Calculated properties

When the (11-20) surface of ZnCd2Se2Te (space group P3m1) (8.8 Å film) is calculated with HSE06@PBE, the calculated E_g is 2.16 eV.

We ran optB88-vdW on La3YN4 (space group Pm-3m) and found that its calculated E_g is 0.00 eV.

We ran DFT-PBEsol on Mg2SnZnO4 (space group P4/mmm) and found that its DOS within ~0.4 eV of E_F is 0.118 states/eV per atom.

We ran DFT-PBE on Li6MnCl8 (space group Fm-3m) and found that its volumetric mass density is 2.263 g/cm3, its average nearest-neighbor distance is 2.561 Å, its unit cell dimension a is 10.37 Å and its average nearest-neighbor distance around Li (CN = 6) is 2.594 Å.

When the (11-20) facet of KYS2 (space group R-3m) (6.1 Å thick) is calculated with DFT-r2SCAN, the EA is 2.27 eV.

We ran DFT-r2SCAN on neutral Va_K in KBe2BO3F2 (space group R32) (simulation box of 36 atoms) and found that its mean outward NN displacement Δr around the defect is 0.167 Å and its maximum host-atom displacement is 0.175 Å.

When neutral Ga_As in zinc-blende GaAs (space group F-43m) (32-atom cell, As-rich growth conditions) is calculated with DFT-r2SCAN (remark: doubtful: it includes the strain energy of another functional's geometry), the E_f is 3.39 eV.

We ran DFT-PBEsol on NbV3Se8 (space group C2/m) and found that its E_f is -0.65 eV/atom.

When a 2D sheet of ordered GaSe0.5S0.5 (space group R3m) (2-layer) is calculated with HSE06@PBE, the calculated E_g is 2.45 eV.

When the (0001) facet of GaInO3 (space group R-3) (18.8 Å thick) is calculated with DFT (LDA), the ionization potential (IP) is 6.58 eV.

We ran PBEsol+D3(BJ) on a 2D sheet of SnSSe (space group Cm) (1 layer thick) and found that its calculated E_g is 0.89 eV. Measurements on SnSSe (alloy, P-3m1) find a band gap of 1.59 eV (nanostructure, diffuse reflectance).

We ran PBE+D3(BJ) on the (101) surface of Na2Zn (space group I4/mcm) (11.2 Å film) and found that its electron work function is 2.83 eV.

We ran r2SCAN+D3(BJ) on a 2D sheet of Sn3Se4S2 (space group P-1) (2-layer) and found that its calculated minimum direct band gap is 1.382 eV.

When InGaTe5 (space group I-4) is calculated with vdW-DF-C09, the harmonic mean of the directional hole effective masses is 0.268 mₑ, the isotropic shear modulus μ (Hill approximation) is 16.52 GPa, the VRH-averaged elastic modulus E is 41.24 GPa, the highest Γ-point phonon frequency of the simulation cell is 207.4 1/cm, the enthalpy of mixing ΔH_mix from the I4/m end members Ga2Te5 and In2Te5 is 4.080 meV atom⁻¹ and the polycrystalline Poisson's ratio ν (Hill average) is 0.248.

We ran DFT-r2SCAN on Cl_N in δ′-Ti2N (1 in every 10 substituted) (remark: doubtful: it includes the strain energy of another functional's geometry) and found that its energy of substitution is 4.43 eV.

When TiPdSi2 (space group P2_1/m) is calculated with DFT-PBE, the mean atomic volume is 15.2 A^3/atom.

We ran DFT-r2SCAN on ordered YScAl0.5In1.5N4 (space group P2) (remark: doubtful: the cell and its end members may not have kept one structure) and found that its enthalpy of mixing ΔH_mix from the Cmm2 end members Y2Sc3In3N8 and Y2Al3In3N8 is 72.39 meV atom⁻¹.

When neutral Va_Pt in 1T-PtSe2 (space group P-3m1) (27-atom cell, Pt-rich growth conditions) is calculated with DFT (LDA) (remark: doubtful: it includes the strain energy of another functional's geometry), the E_f is 2.27 eV.

We ran DFT-r2SCAN on a film, in (001) orientation, of Cr (~10 Å thick) (remark: doubtful) and found that its electron work function is 4.02 eV.

When Cd2Hg3ZnSe3Te3 (space group Cm) is calculated with DFT-r2SCAN, the average nearest-neighbor distance around Cd (CN = 4) is 2.721 Å and the average nearest-neighbor distance around Hg (CN = 4) is 2.768 Å.

We ran DFT-PBEsol on the (11-20) surface of TaWN2 (space group P3m1) (7.7 Å film) (remark: doubtful: it includes the strain energy of another functional's geometry) and found that its γ_surf is 1.60 J/m2.

We ran GLLB-SC on the (100) facet of ordered Sn0.25Si0.75 (space group Fmm2) (8.1 Å slab, dangling bonds saturated with H) and found that its calculated minimum direct band gap is 1.988 eV.

We ran DFT-PBEsol on ZrTaC2 (space group P4/mmm) and found that its bulk modulus is 289 GPa.

We ran DFT-PBE on Na6BiSbO8 (space group P2) (remark: doubtful) and found that its total (electronic + ionic) dielectric constant is 12.1.

We ran DFT-PBEsol on ordered Cs2SiAs1.5P0.5 (space group Cm) and found that its conduction-band effective mass is 0.56 mₑ.

We ran DFT-PBE on Cd2Zn2Se3S (space group Fmm2) and found that its mean atomic volume is 25.6 A^3/atom.

We ran DFT-r2SCAN on the (111) facet of K2PdCl6 (space group Fm-3m) (17.2 Å thick) and found that its EA is 5.73 eV.

We ran DFT-PBE on the (100) facet of BiSbSe3 (space group Pnma) (17.4 Å thick) and found that its EA is 4.38 eV.

When neutral Va_Mo in ordered W0.5Mo0.5SSe (space group P-6m2) (24-atom cell, chemical potentials of the pure elements) is calculated with vdW-DF-cx (remark: doubtful: it includes the strain energy of another functional's geometry), the E_f is 6.76 eV.

We ran PBE+D3(BJ) on a neutral Mo vacancy in WMo2VSe8 (space group P-6m2) (36-atom cell) and found that its DOS within ~0.4 eV of E_F is 0.438 states/eV per atom, its spin polarization near the Fermi level is -5.27 %, its total magnetic moment per cell is 2.799 μ_B and its largest atomic spin magnetic moment is 0.795 μ_B.

When ScAg2 (space group I4/mmm) is calculated with DFT-PBE, the E_f is -0.31 eV/atom.

When N_O (3-fold site) in NaBiTi2O6 (space group C2/m) (1 in every 18 substituted) is calculated with DFT-r2SCAN, the total magnetic moment per cell is 1 μ_B and the largest atomic spin magnetic moment is 0.326 μ_B.